Simulation summary

CeVO₄ (space group I4₁/amd, tetragonal) / DFT-PBE / formation energy: -3.0 eV atom⁻¹
Zn2MoO4(TeO3) (space group P21) / RPBE (remark: it relaxed far from the starting structure) / lattice parameter a: 5.595 Å / b: 9.761 Å / c: 7.972 Å / angle between the a and c axes: 84.40 °
Y₃Fe₅O₁₂ garnet / DFT-PBEsol / single-crystal elastic constant C33: 252 GPa / single-crystal elastic constant C44: 68.1 GPa / single-crystal elastic constant C66: 68.1 GPa; vs observed: C44 76.6 GPa (298 K, ultrasonic velocities)
Ag₂GeS₃ (space group Cmc2₁, orthorhombic) / LAK / formation energy: -0.4 eV atom⁻¹; vs observed: formation enthalpy -198 kJ/mol (298 K, EMF)
CsCl-type TmAu (space group Pm3̄m, cubic) / r²SCANh / average volume per atom: 22 Å^3/atom; vs observed: volume 21.73 Å³/atom (diffraction)
SrGeO3 (space group Pm-3m) / rev-vdW-DF2 / single-crystal elastic constant C33: 301 GPa / single-crystal elastic constant C44: 147 GPa / single-crystal elastic constant C66: 147 GPa
alpha-NaFeO2-type KBiSe₂ / PBE0 / lattice parameter a: 4.269 Å / c: 23.153 Å; vs observed: a = 4.264, c = 23.029 Å (298 K, synchrotron powder diffraction)
AuCu3-type YPt₃ / LAK / average volume per atom: 18 Å^3/atom; vs observed: volume 16.84 Å³/atom (diffraction)
cotunnite-type SnCl₂ (space group Pnma, orthorhombic) / DFT-PBE / lattice parameter a: 8.134 Å / b: 4.293 Å / c: 10.602 Å; vs observed: a = 7.793, b = 4.43, c = 9.207 Å (diffraction, on the paper's own axes)
SrMg₃SiN₄ (space group I4₁/a, tetragonal), r²SCAN-relaxed geometry / G₀W₀@r²SCAN, plus r²SCAN's shift by spin-orbit coupling / calculated Eg (direct): 4.66 eV
Cs₃As (space group P6₃cm, hexagonal) / r²SCAN0 / lattice parameter a: 10.829 Å / c: 11.211 Å; vs observed: a = 10.783, c = 11.147 Å (293 K, diffraction)
zircon-type YCrO₄ / r²SCANh / formation energy: -2.8 eV atom⁻¹
rhombohedral SbI3 (space group R-3) / DFT-PBEsol / lattice parameter a: 7.425 Å / c: 20.655 Å; vs observed: a = 7.5, c = 20.93 Å (DO5)
perovskite RbMnF₃ (space group Pm3̄m, cubic) / revPBE+D3 (remark: of the electrons alone, at long wavelengths) / refractive index: 1.61 / birefringence: 0.000; vs observed: refractive index 1.483
B2 YAu / PET-OMATPES (a learned potential that was trained on r²SCAN), at its own relaxed structure and not DFT's / formation energy: -0.9 eV atom⁻¹
CoSb₃ skutterudite / optB88-vdW / average volume per atom: 24 Å^3/atom; vs observed: volume 23.05 Å³/atom (diffraction)
Hf₃Ge₂ (space group P4/mbm, tetragonal) / MS2 / lattice parameter a: 7.072 Å / c: 3.642 Å; vs observed: a = 7.06, c = 3.72 Å (U3Si2 type)
1:2 ordered perovskite Ba₃MgTa₂O₉ / DFT-PBE / lattice parameter a: 5.825 Å / c: 7.157 Å; vs observed: a = 5.782, c = 7.067 Å (trigonal)
epsilon-Cu₃Sn (space group Cmcm, orthorhombic) / DFT-r2SCAN / formation energy: 0.0 eV atom⁻¹; vs observed: Cu3Sn (phase not stated): formation enthalpy -8 kcal/mol
dwornikite (NiSO₄·H₂O) / DFT-HSE06 / single-crystal elastic constant C33: 93.4 GPa / single-crystal elastic constant C44: 35.2 GPa / single-crystal elastic constant C66: 35.6 GPa
chalcopyrite ZnSiAs₂ (space group I4̄2d, tetragonal) / r²SCAN+D3 / average volume per atom: 21 Å^3/atom
CaO / rVV10 (remark: without LO-TO splitting) / highest optical phonon frequency at Γ: 276 cm⁻¹; vs observed: highest zone-centre phonon 295 cm⁻¹ (infrared dielectric response)
L12 YPd₃ (space group Pm3̄m, cubic) / DFT-PBEsol / lattice parameter a: 4.058 Å; vs observed: a = 4.069 Å
LiSrAlF6 (space group P-31c) / HSEsol / calculated bandgap: 9.8 eV; vs observed: optical gap 10.4 eV (optical absorption edge)
tetragonal CsPb₂Br₅ / r²SCAN0 / single-crystal elastic constant C33: 14.7 GPa / single-crystal elastic constant C44: 8.6 GPa / single-crystal elastic constant C66: 15.6 GPa
scheelite-type KIO₄ / r²SCAN+D3 / average volume per atom: 17 Å^3/atom; vs observed: volume 17.49 Å³/atom (diffraction)
cubic KCoF₃ / PBE+U (remark: without LO-TO splitting) / highest optical phonon frequency at Γ: 385 cm⁻¹; vs observed: highest zone-centre phonon 423 cm⁻¹ (at room temperature, by infrared reflectivity, on a single crystal)
FeB-type TiB / B3LYP / magnetic moment per atom: 0.0 μB/atom
K₂SiO₃ (space group P2₁/c, monoclinic) / revPBE (remark: it relaxed far from the starting structure) / formation energy: -2.2 eV atom⁻¹; vs observed: K2SiO3 (phase not stated): formation enthalpy -365.9 kcal/mol (298 K)
ErVO₄ (space group I4₁/amd, tetragonal) / PBE+U / isotropic modulus of rigidity: 52.0 GPa / polycrystalline Young's modulus E: 138 GPa / ν (polycrystalline): 0.327 / single-crystal elastic constant C11: 238 GPa / single-crystal elastic constant C12: 48.7 GPa / single-crystal elastic constant C13: 85.5 GPa; vs observed: C11 256.6 GPa (Brillouin scattering), C12 53 GPa (Brillouin scattering), C13 79 GPa (Brillouin scattering)
chalcopyrite ZnSnP₂ / DFT-PBE / average volume per atom: 23 Å^3/atom
Heusler Co2TiAl (space group Fm-3m) / optB88-vdW / spin moment at the Co site: 0.60 μB; vs observed: ordered moment 0.35 μB (for Co)